Calculated properties

formula  symmetry  system  functional  remark  result  experiment
delafossite LaCuO2  -  -  MS2  -  calculated Eg 2.5 eV  -
Ti2Ag  I4/mmm  -  PET-OMat (a learned potential that was trained on PBE), at its own relaxed structure and not DFT's  -  heat of formation -0.1 eV atom⁻¹  formation enthalpy = -6.901 kJ/mol, or -0.02384 eV/atom (powder, direct synthesis calorimetry)
SrM  P63/mmc, hexagonal  -  PBEsol  -  μ_spin(Fe) 3.06 Bohr magnetons; μ_spin(O) 0.10 Bohr magnetons  -
cotunnite-type SrH2  Pnma  -  HSE06+D3  -  a-axis length 6.211 angstrom; unit-cell parameter b 3.780 angstrom; lattice constant c 7.160 angstrom  a = 6.361, b = 3.857, c = 7.303 Å (293 K, diffraction, on the paper's own axes)
delafossite palladium cobalt oxide  -  -  PBEsol  -  bulk elastic modulus 233 GPa  bulk modulus = 224 GPa (delafossite, 3rd-order Birch-Murnaghan fit, high-pressure XRD)
fluorite cerium(IV) oxide  -  -  RPBE  -  TO phonon frequency at Γ 235 1/cm  zone-centre TO phonon = 275 cm⁻¹ (F1u mode)
Heusler Pd2HfAl  -  -  HSE06+D3  -  a-axis length 6.300 angstrom  a = 6.376 Å (L2_1 Heusler, polycrystal, powder XRD)
calcite-type magnesium carbonate  -  -  BLYP  -  C33 140 GPa; C44 46.3 GPa; C66 80.3 GPa  C33 = 156 GPa (ultrasonic), C44 = 54.8 GPa (ultrasonic), C66 = 93 GPa (Brillouin scattering)
orthorhombic silicon(IV) selenide  -  lattice parameters and atomic positions from r2SCAN+rVV10  DD-RSH-CAM with spin-orbit coupling  -  calculated minimum direct energy gap 3.52 eV  -
dilithium metasilicate  Cmc21, orthorhombic  single point on the r2SCAN geometry  G0W0@PBE  -  calculated minimum direct energy gap 8.99 eV  -
orpiment (diarsenic trisulfide)  -  -  r2SCAN-L  -  calculated Eg 2.1 eV  band gap = 2.5 eV (monoclinic)
PtHg  P4/mmm, tetragonal  -  HSE06, corrected for spin-orbit coupling  -  heat of formation -0.1 eV atom⁻¹  -
Ba2BiInSe5  Cmc21  on the r2SCAN+rVV10 structure  QSGW with the vertex  -  calculated Eg 2.2 eV  optical gap = 1.4 eV (powder, 298 K, diffuse reflectance)
diphosphorus pentaselenide  P21/c, monoclinic  -  r2SCAN  -  V/N 29 Å^3/atom  volume = 26.97 Å³/atom (295 K, diffraction)
Heusler Pd2TiSn  Fm-3m, cubic  -  PBEsol  -  heat of formation -0.6 eV atom⁻¹  -
lithium triniobate  P21/c, monoclinic  -  HSE06+D3  of the electrons alone, at long wavelengths  refractive index n 2.19; birefringence 0.0893  -
spinel CdCr2Se4  Fd-3m  -  HSEsol  -  static εr 11  static permittivity = 10.28 (spinel, 300 K)
rock-salt EuS  Fm-3m  -  vdW-DF2  -  C33 118 GPa; C44 27.0 GPa; C66 27.0 GPa  C44 = 27 GPa (ultrasonic velocity)
corundum-type vanadium trioxide  R-3c, rhombohedral  -  HSE06  -  calculated Eg 2.0 eV  V2O3 (C2/c): band gap = 0.6 eV (at an unstated temperature)
rhodium triarsenide  Im-3, cubic  -  PBEsol  -  C33 246 GPa; C44 74.2 GPa; C66 74.2 GPa  -
chalcopyrite LiInTe2  I-42d  -  HSE06, corrected for spin-orbit coupling  -  calculated minimum direct energy gap 2.00 eV  band gap = 1.5 eV (tetragonal, direct)
dithallium tritelluride  Cc, monoclinic  -  optB88-vdW  -  V/N 36 Å^3/atom  volume = 32.91 Å³/atom (diffraction)
GdAl2  Fd-3m, cubic  -  vdW-DF2  -  C33 143 GPa; C44 47.8 GPa; C66 47.8 GPa  C44 = 64.61 GPa (4 K, measured elastic constants)
orthorhombic lithium selenogallate  -  -  PBE0  -  a-axis length 6.884 angstrom; unit-cell parameter b 8.279 angstrom; lattice constant c 6.588 angstrom  a = 6.832, b = 8.237, c = 6.535 Å (diffraction, on the paper's own axes)
Li2In2GeS6  Cc, monoclinic  -  HSE06  -  calculated Eg 3.2 eV  band gap = 3.45 eV (powder)
YAG (yttrium aluminium garnet)  Ia-3d, cubic  -  rVV10  -  V/N 11 Å^3/atom  volume = 10.83 Å³/atom (diffraction)
hardystonite (Ca2ZnSi2O7)  -  -  HSE06+D3  -  a-axis length 7.760 angstrom; lattice constant c 4.956 angstrom  a = 7.85, c = 5 Å (hardystonite, X-ray diffraction)
CdCl2-type CoCl2  R-3m  -  optB86b-vdW  in its own antiferromagnetic order  net spin moment 0.0 μ_B/atom  -
rock-salt chromium(III) nitride  Fm-3m, cubic  -  revPBE+D3  -  bulk elastic modulus 263 GPa  bulk modulus = 257 GPa (powder, 300 K, synchrotron X-ray diffraction in a large-volume press)
Pd2ZrGa  Fm-3m, cubic  -  r2SCAN  -  V/N 17 Å^3/atom  -
BiCuOSe  P4/nmm  on the r2SCAN structure  r2SCAN0  -  calculated minimum direct energy gap 2.12 eV  -
millerite (NiS)  R3m  -  BEEF-vdW  -  heat of formation -0.3 eV atom⁻¹  formation enthalpy = -82 kJ/mol (millerite, 298.15 K)